Calculated properties

ScBiTe3 in P-1
functional: SevenNet-l3i5 (machine-learned potential)
average volume per atom: 35 A^3/atom

Ga5H9 in I4mm, no. 107, P = 1 GPa
functional: rev-vdW-DF2
average volume per atom: 15 A^3/atom

Cu2ZnSnS4 in C2
functional: PET-MAD-S 1.6 (machine-learned potential)
average volume per atom: 20 A^3/atom
measured: Cu2ZnSnS4 (I-4): volume 20.02 Å³/atom (293 K, diffraction)

GaAl5P4As2 in Cm, no. 8
functional: GFN1-xTB (tight binding)
average volume per atom: 22 A^3/atom

Te2Se in P-3m1, no. 164
functional: r²SCAN+D3(BJ)
average volume per atom: 28 A^3/atom

Sc2Cu2S5 in P42/m, no. 84
functional: HSE
average volume per atom: 19 A^3/atom

Mg2TiO4 in Imma, no. 74
functional: HSE
average volume per atom: 11 A^3/atom

cubic ZrN
functional: PET-OMat-S (machine-learned potential)
average volume per atom: 12 A^3/atom
measured: volume 11.99 Å³/atom (diffraction)